Crystal  Symmetry  Case  Method  Average volume per atom [Å³/atom]  experimental value
Al2IrLi  #225  -  PET-OMat-S (machine-learned potential)  13.7  volume = 13.54 Å³/atom (diffraction)
Ni2KF7  #65  -  PBE+U  12.4  -
titanium(IV) carbide  #186  -  MACE-MPA-0 (machine-learned potential)  12.0  TiC (Fm-3m): volume = 10.13 Å³/atom (diffraction)
beta-carborundum  -  +0.5% biaxial strain in the (001) plane  MACE-MPA-0 (machine-learned potential)  10.6  unstrained SiC (F-43m): volume = 10.35 Å³/atom (diffraction)
GaInN2  #187  -  PET-OMAD-S (machine-learned potential)  13.1  -
NiRu2  #129  +1% biaxial strain in the (100) plane  GGA-PBEsol  12.6  -
gold  -  -  EAM (force field)  17.0  volume = 16.96 Å³/atom (diffraction)
NbZr2AlO8  #82  -2% uniaxial strain along [001]  CHGNet 0.3.0 (machine-learned potential)  11.0  -
MoWTe4  #187  at 6 GPa  rev-vdW-DF2  22.9  -
Ge5Si3  #156  +1.2% biaxial strain in the (0001) plane  PET-OMat-S (machine-learned potential)  22.9  -
SnCuHg2  #225  -  GGA-PBE  22.3  -
Sc2CS  #156  -  LDA  18.8  -
ZnSb2  #205  -  LDA  23.4  -
Sc2YN3  #63  -1.5% uniaxial strain along [010]  GGA-PBE  14.7  -
hcp La  P63/mmc  -  WC  35.0  La (Fm-3m): volume = 37.13 Å³/atom (diffraction)
SnSi5C6  Cm  +0.75% uniaxial strain along [001]  GFN1-xTB (tight binding)  11.6  -
Bi4Pt4GdLa3  #215  +0.75% uniaxial strain along [001]  MACE-MPA-0 (machine-learned potential)  27.5  -
MoWGe2Si2  #38  +3% biaxial strain in the (001) plane  r²SCAN  14.9  -
metallic silver  -  -  EAM (force field)  17.1  volume = 17.05 Å³/atom (293 K, diffraction)
Zn2SSe  #156  -  PBE+D3  21.1  -
In2TlScBr6  Fm-3m  at 8 GPa  LDA  28.3  -
Ti2SnN2O  #107  -  GGA-PBE  13.4  -
HfZrGe2O8  Pmmm  +1% biaxial strain in the (001) plane  PET-OMAD-S+D3(BJ) (machine-learned potential)  11.2  -
cubic potassium metatantalate  -  +0.8% biaxial strain in the (111) plane  GGA-PBEsol  12.8  unstrained KTaO3 (Pm-3m): volume = 12.69 Å³/atom (298 K, diffraction)
TiNb3O8  #10  -0.75% uniaxial strain along [001]  MACE-MPA-0 (machine-learned potential)  11.9  -
Si6C5Ge  Cm  -0.8% uniaxial strain along [001]  GGA-PBEsol  11.6  -
Zn2PCl  #156  +0.75% biaxial strain in the (0001) plane  PBE+D3(BJ)  22.2  -
SnHgCO  #160  -  r²SCAN  16.7  -
In3Pt2  #164  -  TPSS  20.3  -
HfNF  F-43m  -  GGA-PBEsol  11.1  -
Y2InScO6  #146  -1% biaxial strain in the (10-10) plane  GGA-PBEsol  13.0  -
ScYCe2O6  #156  at 6 GPa  CHGNet 0.3.0 (machine-learned potential)  13.4  -